DFT results

| compound | space group | case | expt. | method | remark | result |
|---|---|---|---|---|---|---|
| Mg2Cd3Te5 | R3m | - | Cd0.6Mg0.4Te (alloy, F-43m): band gap = 2.35 eV (film, 5 K) | DFT-HSE06 | - | calculated direct band gap 1.982 eV |
| cubic Mo3P | Pm-3n | - | - | DFT-PBEsol | - | lowest ω_opt(Γ) (< 0 if imaginary) 101.9 1/cm; electron-phonon coupling parameter 0.870; 300 K electron mean free path 3.578 nm |
| hexagonal Ag5Hf | P-62m | - | - | SOGGA11 | - | average volume per atom 18.8 Å3/atom |
| orthorhombic InAlZnZr | Pmmm | - | - | r²SCAN+SOC | doubtful: it includes the strain energy of another functional's geometry | formation energy referenced to the P4/mmm phases of ZrZnAl2 and ZrZnIn2 25.93 meV atom⁻¹ |
| cubic Rh6IrSc | Fm-3m | - | - | PBEsol+SOC | - | mean density of states in a window of roughly ±0.2 eV centred on E_F 0.908 states/eV per atom |
| Zr3SSe5 | P3m1 | at 1 GPa | - | HSE06+D3(BJ) | - | average volume per atom 22.8 Å3/atom |
| TiTaWAg | P4mm | on the lattice of TiTaWRu | - | DFT-r2SCAN | - | ρ(300 K) 32.6 μΩ cm |
| monoclinic Ga3InTeSeS2 | Cm | - | - | r²SCAN+D3(BJ) | - | density 4.716 g/cm³; ⟨d_NN⟩ 2.426 angstrom; cell parameter a 16.64 angstrom; lattice constant b 3.839 angstrom; c 6.596 angstrom; interaxial angle β in the conventional cell 96.56 degrees |